Calculated properties

Q: What does r²SCAN+rVV10 give for PbCaSb2I4 (space group #156)?
A: The volume is 39.2 Å³/atom.

Q: What does r2SCAN give for TiPtO4 (space group #65)?
A: The volume is 10.7 Å³/atom.

Task: estimate the PBEsol result for BeRaCl4 (space group #88).
Answer: volume 26.0 Å³/atom

Q: What does r²SCAN+rVV10 give for BaTl2Bi2 (space group P63/mmc)?
A: The volume is 39.4 Å³/atom.

Q: What does r2SCAN give for LiReO4 (space group P2/c)?
A: The volume is 11.0 Å³/atom.
Experiment gives LiReO4 (P-1) a volume of 14.47 Å³/atom (diffraction).

Task: estimate the r2SCAN result for TcIr2 (space group I4/mmm).
Answer: volume 14.2 Å³/atom

Q: What does r2SCAN give for TlTm (space group #221)?
A: The volume is 25.9 Å³/atom.
Measurements on it find a volume of 28.05 Å³/atom (diffraction).

Q: What does r2SCAN give for Ru2MoTiAs2 (space group #115)?
A: The volume is 16.7 Å³/atom.

Task: estimate the r2SCAN result for CuPt2Li (space group #25).
Answer: volume 13.6 Å³/atom

Task: estimate the r²SCAN+rVV10 result for BiPb2I (space group #166).
Answer: volume 36.8 Å³/atom

Task: estimate the r2SCAN result for MgZnO2 (space group P4/mmm).
Answer: volume 9.5 Å³/atom

Task: estimate the r2SCAN result for CsNb3Te6 (space group P-1).
Answer: volume 36.0 Å³/atom